1. Fe3CoPt3Ni5 [Pmm2], ε_biax = -2.25% in the (001) plane: DFT (PBE) lattice parameter a 3.604 Å, b-axis lattice constant 3.612 Å, lattice constant c 11.26 Å, mass density 12.52 g/cm³, nearest-neighbor distance averaged over all atoms 2.533 Å, shortest center-to-vertex distance in the Fe coordination polyhedron 2.492 Å
2. Hf3ZrO8 [P1]: DFT (PBEsol) lattice parameter a 5.091 Å, b-axis lattice constant 5.172 Å, lattice constant c 5.258 Å, mass density 9.183 g/cm³, nearest-neighbor distance averaged over all atoms 2.070 Å
3. B1 zirconium nitride: DFT (PBE) lattice parameter a 4.584 Å, mass density 7.257 g/cm³, nearest-neighbor distance averaged over all atoms 2.292 Å; vs observed: a = 4.61 Å (rock salt), density = 7.29 g/cm³
4. Zr3NbMo2N6 [Cm], ε_biax = -1% in the (010) plane: DFT (r2SCAN) lattice parameter a 15.39 Å, b-axis lattice constant 3.125 Å, lattice constant c 5.656 Å, mass density 7.846 g/cm³, nearest-neighbor distance averaged over all atoms 2.190 Å, shortest center-to-vertex distance in the Mo coordination polyhedron 2.194 Å
5. SiGe2N4 [I-42d], ε_biax = -0.5% in the (001) plane: DFT (PBEsol) lattice parameter a 6.697 Å, lattice constant c 6.650 Å, mass density 5.108 g/cm³, nearest-neighbor distance averaged over all atoms 1.772 Å, shortest center-to-vertex distance in the N coordination polyhedron 1.742 Å, distance from N to its farthest first-shell neighbor 1.846 Å
6. Ge2Sb2S2Te3 [Cm], P = 2 GPa: DFT (r2SCAN) lattice parameter a 12.90 Å, b-axis lattice constant 5.841 Å, lattice constant c 9.185 Å, mass density 5.549 g/cm³, nearest-neighbor distance averaged over all atoms 2.625 Å, shortest center-to-vertex distance in the Sb coordination polyhedron 2.618 Å
7. CdI2-type platinum diselenide, ε_[1-100] = +1.2%, uniaxial: PBE+D3(BJ) lattice parameter a 3.804 Å, lattice constant c 4.783 Å, mass density 9.858 g/cm³, nearest-neighbor distance averaged over all atoms 2.527 Å, shortest center-to-vertex distance in the Se coordination polyhedron 2.527 Å, distance from Se to its farthest first-shell neighbor 2.536 Å; vs observed: unstrained PtSe2 (1T, P-3m1): a = 3.728, c = 5.081 Å; unstrained PtSe2 (P-3m1): density = 9.53 g/cm³
8. Hf2RuNi [P4/mmm], ε_biax = -1% in the (001) plane: DFT (PBEsol) lattice parameter a 3.137 Å, lattice constant c 6.442 Å, mass density 13.53 g/cm³, nearest-neighbor distance averaged over all atoms 2.734 Å, shortest center-to-vertex distance in the Ru coordination polyhedron 2.756 Å, distance from Ru to its farthest first-shell neighbor 2.756 Å
9. Si6CSn5 [Cm], ε_[100] = -1.2%, uniaxial: DFT (PBE) lattice parameter a 16.81 Å, b-axis lattice constant 3.194 Å, lattice constant c 9.923 Å, mass density 4.831 g/cm³, nearest-neighbor distance averaged over all atoms 2.356 Å, shortest center-to-vertex distance in the Sn coordination polyhedron 2.332 Å
10. VTaSiN [R3m], at 1.5 GPa: DFT (PBEsol) lattice parameter a 2.961 Å, lattice constant c 19.33 Å, mass density 9.299 g/cm³, nearest-neighbor distance averaged over all atoms 2.181 Å, mean bond length between the Ta site and its 3 nearest neighbours 2.151 Å
11. TiMoN2 [P-6m2]: DFT (PBE) lattice parameter a 2.866 Å, lattice constant c 5.578 Å, mass density 7.190 g/cm³, nearest-neighbor distance averaged over all atoms 2.154 Å, shortest center-to-vertex distance in the Mo coordination polyhedron 2.144 Å, distance from Mo to its farthest first-shell neighbor 2.144 Å
12. HfNiGe2Si2 [F222]: DFT (PBE) lattice parameter a 5.024 Å, b-axis lattice constant 8.165 Å, lattice constant c 9.193 Å, mass density 7.726 g/cm³, nearest-neighbor distance averaged over all atoms 2.685 Å